Simulation summary

Task: estimate the HSE12 result for a Bi-for-Ru substitution (Bi_Ru) in RuLaSbO6 [P312, no. 149] (1 in 6).
Answer: theoretical widest DOS gap near the Fermi level E_F 0.954 eV, theoretical E_gap (HOMO-LUMO) 0.000 eV, total spin magnetic moment of the cell 11 μB and maximum site-projected spin moment 1.623 μB

Task: estimate the EV93 result for Ge2TeS2 [Cc, no. 9].
Answer: theoretical widest DOS gap near the Fermi level E_F 1.630 eV and theoretical E_gap (HOMO-LUMO) 1.630 eV

Task: estimate the evGW0@PBEsol result for Zn substituting for Hg in Cd2HgS3 [Cc] (1 in 6).
Answer: theoretical widest DOS gap near the Fermi level E_F 1.106 eV and theoretical E_gap (HOMO-LUMO) 1.106 eV

Q: What does HSE give for CdAuCsSe2 [C2/m, no. 12]?
A: The theoretical widest DOS gap near the Fermi level E_F is 2.707 eV and the theoretical E_gap (HOMO-LUMO) is 2.707 eV.

Task: estimate the DFT-LDA result for neutral interstitial Se (Se_i) in GaInZnSe3Te [P1, no. 1] (35-atom cell).
Answer: theoretical widest DOS gap near the Fermi level E_F 0.855 eV and theoretical E_gap (HOMO-LUMO) 0.855 eV

Q: What does HSE give for MnBa2O3 [C2/c, no. 15] (remark: not the ground state)?
A: The theoretical widest DOS gap near the Fermi level E_F is 2.701 eV, the theoretical E_gap (HOMO-LUMO) is 2.701 eV and the maximum site-projected spin moment is 4.133 μB.

Task: estimate the HISS result for F substituting for O in MnPbTeO6 [P312] (5.56% F) (remark: not the ground state).
Answer: theoretical widest DOS gap near the Fermi level E_F 2.920 eV, theoretical E_gap (HOMO-LUMO) 2.920 eV, total spin magnetic moment of the cell 10 μB and maximum site-projected spin moment 3.500 μB

Q: What does r²SCAN+D4 give for a neutral Zn vacancy (next to 3 Se and 1 Te) in Cd4Zn2Se5Te [Cm] (36-atom cell) (remark: doubtful: the moment doesn't fit the electron count, so bands are partly filled on this k-mesh)?
A: The theoretical widest DOS gap near the Fermi level E_F is 1.179 eV and the theoretical E_gap (HOMO-LUMO) is 0.000 eV.

Experimentally, undoped ZnCN2 (I-42d) has a band gap of 4.32 eV (indirect gap).
Q: What does r²SCAN give for a Ge-for-N substitution (Ge_N) in ZnCN2 [C2, no. 5] (1 in 16)?
A: The theoretical widest DOS gap near the Fermi level E_F is 1.583 eV and the theoretical E_gap (HOMO-LUMO) is 0.594 eV.

Task: estimate the DD-r²SCANH result for HgCd2MgS4 [Pm, no. 6].
Answer: theoretical widest DOS gap near the Fermi level E_F 2.629 eV and theoretical E_gap (HOMO-LUMO) 2.629 eV

Task: estimate the DD-r²SCANH result for RaHN [I4mm].
Answer: theoretical widest DOS gap near the Fermi level E_F 2.408 eV and theoretical E_gap (HOMO-LUMO) 2.408 eV

Q: What does r²SCAN+rVV10 give for Fe substituting for Ni in MgNiO2 [Pmmm] (1 in 8)?
A: The theoretical widest DOS gap near the Fermi level E_F is 1.449 eV and the theoretical E_gap (HOMO-LUMO) is 0.470 eV.

Q: What does r²SCAN+D3(BJ) give for a Sn-for-In substitution (Sn_In) in InPS2Se2 [P1, no. 1] (1 in 6)?
A: The theoretical widest DOS gap near the Fermi level E_F is 0.980 eV and the theoretical E_gap (HOMO-LUMO) is 0.000 eV.

As measured, undoped InPO4 (orthorhombic, Cmcm) has a band gap of 4.5 eV.
Task: estimate the HSE result for a neutral P vacancy defect (v_P) in InPO4 [I41/amd, no. 141] (36-atom cell) (remark: doubtful).
Answer: theoretical widest DOS gap near the Fermi level E_F 2.124 eV

Task: estimate the r²SCAN result for a neutral Sb antisite on the As site (Sb_As) (site 5 of 5) in Al5InAs5Sb [Cm, no. 8] (36-atom cell).
Answer: theoretical widest DOS gap near the Fermi level E_F 1.301 eV and theoretical E_gap (HOMO-LUMO) 1.301 eV

Q: What does GW (G0W0 from r²SCAN) give for SnTlAgF6 [P312, no. 149]?
A: The theoretical widest DOS gap near the Fermi level E_F is 6.194 eV and the theoretical E_gap (HOMO-LUMO) is 6.194 eV.

Q: What does DD-r²SCANH give for OsCd2C6N6 [P-31m]?
A: The theoretical widest DOS gap near the Fermi level E_F is 4.919 eV and the theoretical E_gap (HOMO-LUMO) is 4.919 eV.

Experimentally, undoped Rb2TeBr6 (Fm-3m) has a band gap of 2.19 eV (experimental optical value tabulated in a review).
Q: What does r²SCAN0 give for a Se-for-Br substitution (Se_Br) (1-fold site) in Rb2TeBr6 [I4/m, no. 87] (1 in 24)?
A: The theoretical widest DOS gap near the Fermi level E_F is 1.858 eV, the total spin magnetic moment of the cell is 1 μB and the maximum site-projected spin moment is 0.244 μB.

Task: estimate the HSE result for Bi substituting for Sn in SnSi2Ge3 [P21] (1 in 4).
Answer: theoretical widest DOS gap near the Fermi level E_F 0.360 eV and theoretical E_gap (HOMO-LUMO) 0.000 eV

Task: estimate the r²SCAN+D3(BJ) result for a neutral Se vacancy defect (v_Se) in CdBa2Se2F2 [P-4m2, no. 115] (28-atom cell).
Answer: theoretical widest DOS gap near the Fermi level E_F 1.183 eV and theoretical E_gap (HOMO-LUMO) 1.183 eV

Q: What does HSE give for a neutral Rb vacancy in Rb2NiBr4Cl2 [I4/mmm] (36-atom cell) (remark: doubtful: a missing or small moment may come from starting with too little spin, or none)?
A: The theoretical widest DOS gap near the Fermi level E_F is 0.768 eV and the theoretical E_gap (HOMO-LUMO) is 0.000 eV.

Q: What does GGA-PBEsol give for AuYO2 [P63/mmc, no. 194]?
A: The theoretical widest DOS gap near the Fermi level E_F is 2.610 eV and the theoretical E_gap (HOMO-LUMO) is 2.610 eV.

Task: estimate the r²SCAN result for a neutral Cd vacancy defect (v_Cd) (site 1 of 2) in Zn2Cd3Mg3O8 [Amm2, no. 38] (32-atom cell) (remark: doubtful: the moment doesn't fit the electron count, so bands are partly filled on this k-mesh).
Answer: theoretical widest DOS gap near the Fermi level E_F 1.345 eV and theoretical E_gap (HOMO-LUMO) 0.000 eV

Task: estimate the PBEsol+D3 result for CaSbO4 [P-1, no. 2].
Answer: theoretical widest DOS gap near the Fermi level E_F 2.485 eV and theoretical E_gap (HOMO-LUMO) 2.485 eV